Calculated properties

When Ga2CS (R3m) (+1% uniaxial strain along [0001]) is calculated with MS2, the directionally averaged hole effective mass (harmonic mean) is 0.282 m₀, the ΔE vs. the undeformed cell is 0.498 meV/atom and the σ (uniaxial, tension positive) is 1.232 GPa.
When YLuTa2O8 (P2) (+2.4% biaxial strain in the (010) plane, other dimensions held) is calculated with SCAN, the directionally averaged hole effective mass (harmonic mean) is 1.650 m₀.
When ordered SnS0.5Se1.5 (P-3m1) (at 1 GPa) is calculated with PBE+D3(BJ), the average volume per atom is 23.9 Å³ per atom.
We ran vdW-DF-C09 on Sn7GeO8 (Cm) (remark: doubtful: it relaxed to a cell whose proportions differ from the given one's by over 8%) and found that its calculated direct gap E_g,dir is 1.346 eV.
We ran PET-MAD-S 1.6 (machine-learned potential) on GeP4Si2 (P21/m) (remark: without LO-TO splitting) and found that its highest Γ-point phonon frequency is 531 1/cm.
When CoFe (Pm-3m) is calculated with PBE (remark: without LO-TO splitting), the highest Γ-point phonon frequency is 263 1/cm.
When paraelectric antimony sulphoiodide is calculated with PET-MAD-S 1.6+D3(BJ) (machine-learned potential), the average volume per atom is 30.0 Å³ per atom. Experiment gives it a volume of 29.73 Å³/atom (diffraction).
When BiGePd2 (Cm) (-0.5% uniaxial strain along [100]) is calculated with PBE, the average volume per atom is 19.4 Å³ per atom.
We ran LDA on CrNaSe2 (R-3m) (-1.5% uniaxial strain along [1-100]) (remark: doubtful) and found that its average electron effective mass is 0.33 m₀.
We ran rSCAN on ordered Mg0.5Cd0.5Ga2O4 (F-43m) and found that its average electron effective mass is 0.25 m₀.
When GeO6PbTi2 (I4mm) (-1% biaxial strain in the (001) plane) is calculated with PBE, the (001) out-of-plane strain is 1.679 %.
When EuFe2PAs (I4mm) (-2.4% uniaxial strain along [100], other dimensions held) is calculated with PBE, the calculated band gap is 0.00 eV.
We ran PBE+D3(BJ) on W3MoS8 (P-6m2) (-3% biaxial strain in the (0001) plane) and found that its lowest ω_opt(Γ) (< 0 if imaginary) is 21.46 1/cm, its average electronic part of the relative permittivity is 11.82 and its zero-frequency electronic refractive index (directional average) is 3.438.
We ran HSE03 on diantimony triselenide (C2/m) (remark: doubtful: the step to a band edge, which was taken from another method's bands, may not hold here) and found that its calculated direct gap E_g,dir is 0.416 eV. Experiment gives Sb2Se3 (phase not stated) a smallest direct gap of 1.17 eV (polycrystal, stoichiometric).
We ran PBEsol on ordered Mg0.5Zn0.5O (R-3m) (-1% uniaxial strain along [11-20]) and found that its static k value is 16.2.
We ran SevenNet-0 (machine-learned potential) on Cu2FeSn (Amm2) and found that its bulk elastic modulus is 120 GPa.
We ran GLLB-SC on ordered Cd0.25Mg0.75S0.75Te0.25 (P3m1) (+1% biaxial strain in the (0001) plane) and found that its average electron effective mass is 0.28 m₀.
When Al6WO12 (R-3) is calculated with LDA (remark: doubtful), the average electron effective mass is 6.02 m₀.
We ran LDA on Ge2Si2TaTi (F222) (+0.8% biaxial strain in the (001) plane) and found that its lattice parameter a is 4.870 angstrom, its lattice parameter b is 8.410 angstrom, its lattice parameter c is 8.643 angstrom, its ρ_calc is 8.073 g/cm3, its mean nearest-neighbor separation is 2.565 angstrom and its shortest Ta–neighbor distance in the first coordination shell is 2.597 angstrom.
We ran HSE06@PBE on rutile MgF2 (P42/mnm) (-2.4% biaxial strain in the (001) plane) and found that its calculated band gap is 9.50 eV. Measurements on unstrained MgF2 (P42/mnm) find an optical gap of 11.8 eV (single crystal).
When CoLuMn (Imma) is calculated with SevenNet-0 (machine-learned potential) (remark: not the ground state), the enthalpy of formation is -0.18 eV per atom.
When an isolated sheet of SbScSe2Te is calculated with PBEsol (remark: doubtful), the ionization potential (IP) is 4.68 eV.
When Co2NiRuSi8 (C2/m) is calculated with PBE, the shortest Ru–neighbor distance in the first coordination shell is 2.424 angstrom and the longest Ru bond length in the first coordination shell is 2.462 angstrom.
When an isolated sheet of CuO2Sn is calculated with LDA (remark: without LO-TO splitting), the highest Γ-point phonon frequency is 611 1/cm.